{"compound": "Pt4GeSi", "space_group": "C2/m", "method": "DFT (PBE)", "computed band gap [eV]": 0.00}
{"compound": "Ti2SrBaO6", "space_group": "#160", "method": "DFT (PBE)", "computed band gap [eV]": 2.42, "expt.": "Ba0.5Sr0.5TiO3 (alloy, Pm-3m): optical gap = 3.05 eV (film, spin-coated at 5500 rpm on Si, annealed at 850 C, Tauc plot from reflectance)"}
{"compound": "B20 NiSi", "space_group": "P213", "system": "(001) surface, 8.9 Å film", "method": "DFT (PBEsol)", "computed band gap [eV]": 0.00, "expt.": "bulk NiSi (Pnma): band gap = 0 eV (metallic, no gap)"}
{"compound": "β-GaSe", "system": "free-standing 2D crystal, 3 layers", "method": "MS2", "computed band gap [eV]": 1.71, "expt.": "GaSe (P63/mmc): band gap = 3.0 eV (film, doped, 2 layers, 77 K, scanning tunnelling spectroscopy)"}
{"compound": "zinc-blende CdS", "space_group": "#216", "system": "(1 1 0) slab, 14.4 Å film", "method": "HSE06@PBE", "computed band gap [eV]": 2.33, "expt.": "bulk CdS (zincblende, F-43m): band gap = 2.4 eV (300 K, direct)"}
{"compound": "In3P2As", "space_group": "#156", "system": "(11-20) slab, 4.3 Å film", "method": "HSE06@PBE", "computed band gap [eV]": 2.34}
{"compound": "In2PSb", "space_group": "R3m", "system": "(11-20) surface, 8.8 Å film", "method": "DFT (PBEsol)", "computed band gap [eV]": 0.93}
{"compound": "PdSe2", "space_group": "Pa-3", "system": "(010) surface, 12.5 Å film", "method": "DFT (PBE)", "computed band gap [eV]": 0.00, "expt.": "bulk PdSe2 (layered pentagonal, Pbca): band gap = 0.5 eV (optical transmission and reflection)"}
{"compound": "wurtzite SiC", "system": "(11-20) slab, 6.2 Å film, hydrogen-capped", "method": "BLYP+D3", "computed band gap [eV]": 3.70, "expt.": "bulk SiC (2H, P63mc): band gap = 3.2 eV"}
{"compound": "InGa3As2Sb2", "space_group": "Pm", "method": "DFT-LDA", "computed band gap [eV]": 0.00}
{"compound": "GeSb2Se2Te2", "space_group": "R3m", "method": "DFT-LDA", "computed band gap [eV]": 0.40}
{"compound": "zinc-blende GaP", "system": "(1 1 0) slab, 15.6 Å film", "method": "r2SCAN meta-GGA", "computed band gap [eV]": 1.45, "expt.": "GaP (F-43m): band gap = 2.25 eV (p-type)"}
{"compound": "GaAl3O6", "space_group": "#8", "method": "HSE06@PBE", "computed band gap [eV]": 5.70, "expt.": "GaAl3O6 (alloy, R-3c): band gap = 7.88 eV (film, XPS energy-loss onset)"}
{"compound": "CdI2-type PtO2", "system": "free-standing 2D crystal, 2 layers", "method": "DFT (PBEsol)", "computed band gap [eV]": 1.50, "expt.": "PtO2 (P-3m1): band gap = 1.8 eV (nanostructure, quoted from Jin et al.)"}
{"compound": "MoWO4", "space_group": "#8", "system": "free-standing 2D crystal, 1 layer", "method": "HSE06@PBE", "computed band gap [eV]": 1.94}
{"compound": "Ni3Fe2", "system": "(001) surface slab, about 13 Å thick ({110} on the underlying cubic axes), with Co for the outermost Ni", "method": "AM05", "computed band gap [eV]": 0.00}
{"compound": "half-Heusler TiCoSb", "space_group": "F-43m", "method": "HSE06 hybrid DFT", "computed band gap [eV]": 1.37}
{"compound": "SnSiGe2", "space_group": "#12", "system": "(0 0 1) slab, 14.2 Å film, hydrogen-capped", "method": "DFT (PBE)", "computed band gap [eV]": 0.43}
{"compound": "PdYGe", "space_group": "#216", "system": "(1 1 0) slab, 6.8 Å film", "method": "DFT (PBE)", "computed band gap [eV]": 0.00}
{"compound": "AgAl3", "space_group": "#221", "system": "(1 1 1) slab, 14.1 Å film", "method": "RPBE", "computed band gap [eV]": 0.00}
{"compound": "Pt2Si", "space_group": "I4/mmm", "system": "(101) surface, 9.9 Å film", "method": "revPBE", "computed band gap [eV]": 0.00}
{"compound": "Li3Ag2", "space_group": "P4/mmm", "method": "PBE+D4", "computed band gap [eV]": 0.00}
{"compound": "Al2S3", "space_group": "#167", "method": "HSE06@PBE", "computed band gap [eV]": 3.39, "expt.": "Al2S3 (P61): band gap = 4.1 eV"}
{"compound": "L12 GaFe3", "method": "r2SCAN meta-GGA", "computed band gap [eV]": 0.00}
{"compound": "LiNbO3", "space_group": "C2/c", "system": "(001) surface, 19.6 Å film", "method": "PBE0@PBE", "computed band gap [eV]": 5.19, "expt.": "bulk LiNbO3 (trigonal, R3c): band gap = 4.0 eV"}
{"compound": "3R-MoS2", "space_group": "#160", "system": "free-standing 2D crystal, 2 layers", "method": "PBE+D3(BJ)", "computed band gap [eV]": 1.21}
{"compound": "BaS2", "space_group": "#65", "system": "(1 0 0) slab, 8.6 Å film", "method": "HSE06@PBE", "computed band gap [eV]": 1.93, "expt.": "BaS2 (C2/c): band gap = 2.7 eV (film, 295 K, optical transmission)"}
{"compound": "SnSiO4", "space_group": "#65", "system": "(0 1 0) slab, 12.9 Å film", "method": "HSE06 hybrid DFT", "computed band gap [eV]": 3.11}
{"compound": "RhRu", "space_group": "#166", "system": "(11-20) slab, 4.0 Å film", "method": "DFT (PBE)", "computed band gap [eV]": 0.00}
{"compound": "GaAlLa2O6", "space_group": "#12", "method": "PBE0", "computed band gap [eV]": 6.18}
{"compound": "Au5Ba", "space_group": "#191", "method": "DFT-LDA", "computed band gap [eV]": 0.00, "expt.": "band gap = 0 eV (a metal, no gap)"}
{"compound": "CdTeMoO6", "space_group": "P-421m", "system": "sheet, 1 layer", "method": "DFT (PBE)", "computed band gap [eV]": 3.32, "expt.": "bulk CdTeMoO6 (tetragonal, P-421m): band gap = 3.59 eV"}